First-principles data

WC gives TaFeIr$_2$ (space group I$\bar{4}$m2) (lattice fixed to that of CrFeIr$_2$) a DOS within ~0.2 eV of E$_F$ of 0.900 states/eV per atom, a Fermi velocity averaged over the Fermi surface of 3.189 10⁵ m/s, a spin polarisation of the electronic states near the Fermi level of -14.72 % and a highest spin moment of any atom of 0.687 Bohr magnetons. r2SCAN+SOC predicts that La2PdCuGe2 (space group P-6m2) (+0.8% uniaxial strain along [1-100]) has a DOS within ~0.2 eV of E$_F$ of 0.512 states/eV per atom, an E$_{strain}$ of 0.521 meV per atom and a uniaxial normal stress (compression negative) of 0.886 GPa. TASK gives Y$_3$Ru$_2$Ni (space group P4/mmm) (+1% (110) biaxial strain) a DOS within ~0.2 eV of E$_F$ of 0.397 states/eV per atom. r2SCAN gives CaZrBi$_2$ (space group R$\bar{3}$m) (-2.4% uniaxial strain parallel to [1$\bar{1}$00]) a DOS within ~0.2 eV of E$_F$ of 0.226 states/eV per atom, a Fermi velocity averaged over the Fermi surface of 5.673 10⁵ m/s, an E$_{strain}$ of 3.323 meV per atom and a uniaxial normal stress (compression negative) of -1.459 GPa. PBEsol gives Cu2ZrP2 (space group P-3m1) (+4.5% uniaxial strain along [0001]) a DOS within ~0.2 eV of E$_F$ of 0.173 states/eV per atom, an E$_{strain}$ of 17.31 meV per atom and a uniaxial normal stress (compression negative) of 8.105 GPa. mTASK predicts that Sn3Si7 (space group I-4m2) (on the lattice of Ge3Si7) has a DOS within ~0.2 eV of E$_F$ of 0.120 states/eV per atom. SOGGA gives BaLaTe$_2$ (space group R$\bar{3}$m) a DOS within ~0.2 eV of E$_F$ of 0.471 states/eV per atom and a Fermi velocity averaged over the Fermi surface of 5.608 10⁵ m/s. PBEsol predicts that Cu$_3$AsS$_4$ (space group I$\bar{4}$2m) (+3% [100] uniaxial strain, lateral dimensions fixed) has a DOS within ~0.2 eV of E$_F$ of 0.229 states/eV per atom, an E$_{strain}$ of 5.545 meV per atom and a uniaxial normal stress (compression negative) of 3.226 GPa. PBEsol+SOC gives CoPt3 (space group C2/m) a DOS within ~0.2 eV of E$_F$ of 1.216 states/eV per atom, a highest spin moment of any atom of 1.977 Bohr magnetons and a maximum absolute local orbital moment of 0.062 Bohr magnetons. In experiments on CoPt3 (Pm-3m), the ordered moment is 1.64 μB (for Co, polarized neutron diffraction). r2SCAN+D3(BJ) predicts that Rh2CdLi3 (space group Cmmm) has a DOS within ~0.2 eV of E$_F$ of 0.413 states/eV per atom. r2SCAN+D3(BJ)-ATM predicts that In$_4$BP$_5$ (space group R3m) (lattice fixed to that of Ga$_4$BP$_5$) has a DOS within ~0.2 eV of E$_F$ of 0.023 states/eV per atom. rev-vdW-DF2 predicts that HfPt$_3$Zr$_4$N$_2$ (space group Fmmm) has a DOS within ~0.2 eV of E$_F$ of 0.835 states/eV per atom. PBEsol+SOC predicts that SrRhCoP$_2$ (space group I$\bar{4}$m2) has a DOS within ~0.2 eV of E$_F$ of 0.780 states/eV per atom. WC gives Zr$_4$PdHg (space group P4/mmm) a DOS within ~0.2 eV of E$_F$ of 0.828 states/eV per atom. r2SCAN+SOC gives TiNiGa (space group P$\bar{6}$2m) (-0.5% (10$\bar{1}$0) biaxial strain) a DOS within ~0.2 eV of E$_F$ of 0.580 states/eV per atom, an E$_{strain}$ of 0.547 meV per atom and an average in-plane stress (tensile positive) of -1.411 GPa. SG4 predicts that Ti3Ta2Zn (space group Cmmm) (remark: doubtful: the cells may differ in a second way, such as a distortion that only some of them made, so their differences needn't come from the stated change) has a DOS within ~0.2 eV of E$_F$ of 1.223 states/eV per atom. optB88-vdW predicts that MnFeInGa (space group Pmmm) (-2% biaxial strain in the (010) plane) has a DOS within ~0.2 eV of E$_F$ of 0.695 states/eV per atom, a Fermi velocity averaged over the Fermi surface of 3.569 10⁵ m/s, a spin polarisation of the electronic states near the Fermi level of -44.89 %, a highest spin moment of any atom of 2.766 Bohr magnetons, an E$_{strain}$ of 8.939 meV per atom and an average in-plane stress (tensile positive) of -4.961 GPa. HISS gives Ti4Ru3Al (space group P4/mmm) a DOS within ~0.2 eV of E$_F$ of 0.357 states/eV per atom. PBEsol predicts that CaGeN (space group P4/nmm) has a DOS within ~0.2 eV of E$_F$ of 0.170 states/eV per atom, a Drude ħω_p (rms average over x, y and z) of 5.529 eV, an ab-plane unscreened plasma frequency of 6.642 eV, an intraband plasma frequency ω$_p$ (E ∥ c) of 1.859 eV, a bulk resistivity × MFP, directional mean of 17.79 10⁻¹⁶ Ω m² and a ρλ figure of merit for basal-plane transport of 12.57 10⁻¹⁶ Ω m². TASK gives C15 NbCr$_2$ (space group Fd$\bar{3}$m) (+1.2% uniaxial strain parallel to [110]) a DOS within ~0.2 eV of E$_F$ of 0.943 states/eV per atom. PBEsol predicts that WMoPt$_4$ (space group P4/mmm) (+1.6% uniaxial strain parallel to [001]) has a DOS within ~0.2 eV of E$_F$ of 0.677 states/eV per atom and a uniaxial normal stress (compression negative) of 5.084 GPa. PBEsol gives PdAl$_3$ (space group P2$_1$/m) a DOS within ~0.2 eV of E$_F$ of 0.307 states/eV per atom. r2SCAN+SOC predicts that CaMg$_3$La$_2$ (space group P4/mmm) (lattice fixed to that of SrMg$_3$La$_2$) has a DOS within ~0.2 eV of E$_F$ of 0.872 states/eV per atom. r2SCAN predicts that VRh (space group Cmmm) (+0.8% uniaxial strain parallel to [001]) has a DOS within ~0.2 eV of E$_F$ of 0.580 states/eV per atom, a Fermi velocity averaged over the Fermi surface of 3.077 10⁵ m/s, an E$_{strain}$ of 0.799 meV per atom and a uniaxial normal stress (compression negative) of 2.511 GPa.